{"compound": "Ni3P", "space_group": "I-4", "method": "PBE", "cell volume per atom [Å^3/atom]": 11.0, "measured": "volume = 10.98 Å³/atom (diffraction)"}
{"compound": "CuGaSTe", "space_group": "R3m, No. 160", "method": "PBEsol", "cell volume per atom [Å^3/atom]": 22.3}
{"compound": "BiTe", "space_group": "F-43m", "method": "PBE", "remark": "doubtful: it includes the strain energy of another functional's geometry", "ΔE_f [eV/atom]": 0.18, "measured": "BiTe (P-3m1): formation enthalpy = -34 kJ/mol (298 K, EMF of concentration cells)"}
{"compound": "NbWMo2", "space_group": "Fm-3m, No. 225", "method": "PBE", "average DOS within approximately ±0.2 eV of the Fermi level [states/eV per atom]": 0.496, "average band velocity magnitude at E_F [10⁵ m/s]": 6.871}
{"compound": "LiAuAsCl", "space_group": "Pmmn", "method": "r²SCAN+SOC", "remark": "doubtful: it includes the strain energy of another functional's geometry", "ΔE_f [eV/atom]": -0.81}
{"compound": "Cu8O2SeS", "space_group": "F-43m, No. 216", "system": "-1% biaxial strain in the (001) plane", "method": "PBEsol", "harmonic average of the effective mass of holes over crystal directions [m₀]": 0.387, "strain-induced change in total energy [meV per atom]": 0.245, "average in-plane normal stress (+ tensile, − compressive) [GPa]": -0.198}
{"compound": "Ga4Br7", "space_group": "R-3m, No. 166", "system": "-0.75% biaxial strain in the (0001) plane", "method": "r2SCAN", "CBM effective mass [m₀]": 0.57}
{"compound": "K2NiF4-type strontium orthostannate", "space_group": "I4/mmm, No. 139", "system": "+1% biaxial strain in the (001) plane", "method": "PBEsol+D3", "harmonic average of the effective mass of holes over crystal directions [m₀]": 1.317}
{"compound": "HfMo2C2Si", "space_group": "P3m1, No. 156", "method": "MACE-MPA-0 (machine-learned potential)", "cell volume per atom [Å^3/atom]": 12.9}
{"compound": "cubic BTO", "system": "+0.5% uniaxial strain along [110]", "method": "r2SCAN", "volumetric mass density [g/cm³]": 6.060, "average nearest-neighbour interatomic distance [angstrom]": 2.163, "shortest Ti–X distance (X in the first shell) [angstrom]": 1.994, "longest Ti–X distance (X = first-shell neighbor) [angstrom]": 2.001, "strain averaged over the two transverse directions [%]": -0.110, "measured": "unstrained BaTiO3 (cubic, Pm-3m): density = 6.02 g/cm³"}
{"compound": "Sr2HfTiO6", "space_group": "P4/mmm, No. 123", "system": "-1.5% biaxial strain in the (100) plane, other dimensions held", "method": "PBEsol", "CBM effective mass [m₀]": 0.58}
{"compound": "HfTiNb2N4", "space_group": "Pmm2, No. 25", "method": "optB88-vdW", "remark": "doubtful: it includes the strain energy of another functional's geometry", "ΔE_f [eV/atom]": -1.59}
{"compound": "Ba2SnTiO6", "space_group": "P4/mmm, No. 123", "system": "+3% biaxial strain in the (110) plane", "method": "PBEsol", "computed direct gap E_g,dir [eV]": 2.524}
{"compound": "Ba3SrHf2O8", "space_group": "Amm2, No. 38", "method": "r2SCAN", "remark": "doubtful", "ΔE_f [eV/atom]": -3.50}
{"compound": "VBi2CrO6", "space_group": "C2/c, No. 15", "method": "PBE+U", "lattice constant a [angstrom]": 9.667, "lattice constant b [angstrom]": 5.609, "unit-cell edge length c [angstrom]": 9.875, "cell angle beta (conventional cell) [°]": 109.0}
{"compound": "ZnGeO2", "space_group": "Cmc21, No. 36", "method": "rev-vdW-DF2", "ΔE_f [eV/atom]": -1.32}